DFT results

Calculations on the (010) surface of CaAg2GeF8 (Cmmm) (7.6 Å film) with r2SCAN yield a surface energy γ of 0.11 J m-2.
With HSE06, we obtain for a neutral In vacancy (site 2 of 3) in In3GaP4 (I212121) (32-atom cell) a calculated widest band gap in the vicinity of the Fermi level of 1.280 eV and a calculated E_gap (HOMO-LUMO) of 0.000 eV. In experiments on In0.75Ga0.25P (P63mc), the band gap is 1.6 eV (nanostructure, 10 K, photoluminescence assigned to band-to-band emission).
With optPBE-vdW, we obtain for a neutral vacancy on the Cr sublattice (V(Cr)) in CrRh₇ (Fm-3m, #225) (32-atom simulation cell) (remark: doubtful) a total magnetization of the cell of 4.782 Bohr magnetons.
Calculations on a (100)-oriented Mg₂HgZnS₄ surface (I-42m, #121) (5.7 Å thick) with HISS+SOC yield a calculated bandgap of 3.43 eV.
With AM05, we obtain for Ni₂Pd₂Au₃In₂ (Cm, #8) a D(E) averaged from about 0.4 eV below to about 0.4 eV above E_F of 0.587 states/eV per atom.
Calculations on N at the O position (N(O)) (site 1 of 3) in ScAg₃As₂O₈ (C2/m, #12) (1 of 16 replaced) with HSE06 yield a lattice constant a of 9.164 Å, a unit-cell edge length b of 5.763 Å, a lattice constant c of 7.229 Å, an average distance from the dopant site to its nearest neighbor of 1.781 Å and a relative variation of the volume per atom of 0.284 %.
Calculations on vanadium at the Ta position (site 1 of 2) in CuTaO₃ (C2/m, #12) (25% V doping) with PBEsol (remark: doubtful) yield a calculated widest band gap in the vicinity of the Fermi level of 0.828 eV. Measurements on undoped CuTaO3 (R-3c) find a band gap of 2.23 eV (powder, diffuse reflectance).
Calculations on InPd₄Bi₂Sb (Imm2, #44) with vdW-DF-cx yield a D(E) averaged from about 0.4 eV below to about 0.4 eV above E_F of 0.480 states/eV per atom.